DFT results

Ga3AlN4 (Pm); HSE06; calculated smallest direct gap 3.72 eV; vs lab value: Ga3AlN4 (alloy, P63mc): band gap 3.95 eV (film, 106 nm, 300 K, spectroscopic ellipsometry)
Ta2NiRhBe2 (Cmcm), (0 2 1)-oriented surface, non-spin-polarized; r2SCAN; vacuum work function 4.15 eV
Sc2Co21B6 (Fm-3m), elements: metals; r2SCAN; lowest formation energy of an A_B + B_A antisite defect pair 0.14 eV
Sc3O4F (Cc); r2SCAN; volume 12.3 Å³ per atom
ZrGeSb (P4/nmm), (001) surface, slab: large; RPBE; DFT-RPBE adsorption energy E_ads of H 0.09 eV; DFT-RPBE OH adsorption energy 0.32 eV; DFT-RPBE adsorption energy of atomic hydrogen minus that of OH -0.24 eV
K2CuVSe4 (Fddd); r2SCAN+rVV10; calculated band-gap energy 0.72 eV
BiRh2O3F3 (P31m); r2SCAN+rVV10; total magnetic moment per atom 0.00 Bohr magnetons per atom
BaCaSi4O10 (P4/ncc); r2SCAN; volume 15.2 Å³ per atom
ZrAuIn (F-43m); LDA; bulk modulus 130 GPa
Co2MoN3 (Imm2); r2SCAN; total magnetic moment per atom 0.00 Bohr magnetons per atom
Zn2Ni(BF4)2F6 (P-3); r2SCAN+rVV10; volume 11.2 Å³ per atom
NiRuTe4 (P21/c); r2SCAN+rVV10; volume 22.4 Å³ per atom
MnIr4Ga3 (Im-3m); r2SCAN; bulk modulus 242 GPa
In32GeBi30Te (P-43m); r2SCAN+rVV10; ΔE_f -0.05 eV per atom
LiSbS2 (Pnma); HSE06; calculated band-gap energy 2.34 eV
AgTa4Se8 (P-3m1); a learned potential, on a structure that the potential relaxed and DFT didn't; mean atomic volume of the structure optimised with a machine-learned potential and not with DFT 21.95 Å³ per atom; MLIP formation energy (MLIP-relaxed structure, no DFT relaxation) -0.862 eV per atom; MLIP energy above competing phases (MLIP-relaxed structure, no DFT relaxation) 17 meV/atom